Simulation summary

| Formula | Space group | Case | Method | Remark | Result | experiment |
|---|---|---|---|---|---|---|
| AlScO3 | Pm-3m | - | LDA | - | direction-averaged hole mass mh (harmonic mean) 0.623 m_0 | - |
| NbSSe | - | isolated sheet | r2SCAN | doubtful | work function Φ 5.94 eV | - |
| WV3C4 | P-3m1 | - | PBEsol | - | formation enthalpy -0.16 eV/atom | - |
| TiSn₃S₆Se₂ | Cm | (001) in-plane biaxial strain of -2.4% | PBEsol | - | strain energy per atom 7.602 meV/atom; mean in-plane normal stress in the tension-positive convention -2.141 GPa | - |
| KWN₂F | P4/mmm | - | r2SCAN | - | formation enthalpy -0.98 eV/atom | - |
| Sr₃VMnO₈ | R3m | - | PBEsol+U | - | magnetization M 0.15 μB/atom | - |
| ZrGeO₄ | I4₁/a | (110) in-plane biaxial strain of +1.2% | PET-MAD-S 1.6 (machine-learned potential) | - | volume 10.6 A^3/atom | unstrained ZrGeO4 (I41/a): volume 10.41 Å³/atom (diffraction) |
| TiSiO₄ | Cmmm | - | WC | - | direction-averaged hole mass mh (harmonic mean) 1.737 m_0 | - |
| Li₂AgPd | Fm3̄m | - | LDA | - | bulk modulus 79 GPa | - |
| TaTiC₂ | P6̄m2 | - | PBEsol | - | formation enthalpy -0.12 eV/atom | - |
| SrO | P63/mmc | - | PBEsol | - | lowest optical phonon frequency at Γ (imaginary shown as negative) 117.3 cm^-1; relative permittivity εr (electronic contribution, averaged over directions) 4.001; n_avg (long-wavelength limit, mean over directions) 2.000; birefringence n∥ − n⊥ relative to the optic axis 0.055 | SrO (rock-salt, Fm-3m): refractive index 1.87 (at 589 nm); SrO (rocksalt, Fm-3m): electronic permittivity 3.46 |
| zinc-blende GaP | F-43m | - | GW (G0W0@PBE) | - | calculated lowest direct bandgap 2.663 eV | smallest direct gap 2.78 eV (zincblende, 300 K) |